Calculated properties

WAs₂ (space group P6̄m2) was studied in BEEF-vdW, where its Voigt–Reuss–Hill shear modulus equals 51.97 GPa, its E_Hill equals 133.2 GPa, its elastic stiffness coefficient c11 equals 146.4 GPa, its elastic stiffness coefficient c12 equals 56.74 GPa, its elastic stiffness coefficient c13 equals 70.90 GPa and its elastic stiffness coefficient c33 equals 266.5 GPa.

Within GGA-PBEsol, CdMoN2 (space group P63/mmc) is found to have an E_form of -0.17 eV/atom.

Within r2SCAN meta-GGA, Sc4Al3Ga (space group Cm) is found to have an average volume per atom of 20.0 Å³/atom.

Within DFT-LDA, AgBO₂ (space group C2/c) is found to have an electron effective mass of 0.77 m0.

VPd (space group Pmma) (+1.5% strain along [100], no Poisson relaxation) was studied in HSE06 hybrid DFT, where its DOS near E_F (about ±0.2 eV) equals 0.937 states/eV per atom, its mean Fermi velocity ⟨v_F⟩ equals 3.672 10⁵ m/s, its strain-induced change in total energy equals 3.470 meV/atom and its σ (uniaxial, tension positive) equals 4.821 GPa.

FeNi₄ (space group Immm) (+3% biaxial strain parallel to (100)) was studied in WC, where its DOS near E_F (about ±0.2 eV) equals 1.218 states/eV per atom, its spin polarization around the Fermi energy equals -73.32 % and its maximum site-projected spin moment equals 2.756 μB.

Within SOGGA, Ca₃N₂ (space group P3̄m1) (+1.2% biaxial strain parallel to (101̄0)) is found to have an average volume per atom of 17.0 Å³/atom.

Within AM05, cubic Ti₃Sb is found to have an average volume per atom of 17.1 Å³/atom. Experimentally, it has a volume of 17.76 Å³/atom (diffraction).

MgCu₂In (space group Fm3̄m) was studied in r2SCAN meta-GGA, where its E_form equals -0.10 eV/atom.

PbAt₂ (space group P6₃mc) (under uniaxial strain of -1.2% in the [112̄0] direction) was studied in r2SCAN+rVV10, where its mean transverse normal strain equals 0.343 %.

Within OFR2, Sr2RuGa (space group R3m) (at 3 GPa) is found to have a DOS near E_F (about ±0.2 eV) of 0.849 states/eV per atom and a mean Fermi velocity ⟨v_F⟩ of 3.220 10⁵ m/s.

Be₃Zn₅S₅Se₃ (space group P3m1) was studied in r2SCAN meta-GGA, where its E_form equals -0.95 eV/atom.

YHfZr₂ (space group Cmmm) was studied in r2SCAN meta-GGA, where its DOS near E_F (about ±0.2 eV) equals 1.476 states/eV per atom, its mean Fermi velocity ⟨v_F⟩ equals 3.623 10⁵ m/s, its orientationally averaged unscreened plasma frequency equals 5.013 eV and its mean ρ_0 × λ over crystal directions equals 8.133 10⁻¹⁶ Ω m².

Within DFT-LDA, BeZn3S4 (space group P-4m2) (remark: doubtful: it includes the strain energy of another functional's geometry) is found to have an E_form of -0.94 eV/atom.

Mn₉CoPt₂ (space group P3̄m1) was studied in HSE06 hybrid DFT (remark: not the ground state; doubtful: the run may have ended in a false, metastable or unconverged electronic or spin state), where its maximum site-projected spin moment equals 3.760 μB.

BaS₃ (space group Cmcm) was studied in GGA-PBEsol (remark: without LO-TO splitting), where its top zone-centre optical mode equals 486 1/cm.